DFT-r2SCAN run on Sn₃Si (Imm2) finished: heat of formation = 0.13 eV/atom
DFT-PBEsol run on cadmium diarsenide (CdAs₂) (Pna2₁) finished: heat of formation = -0.02 eV/atom [measured: CdAs2 (I4122): formation enthalpy = -23.4 kJ/mol (emf of a molten-salt cell)]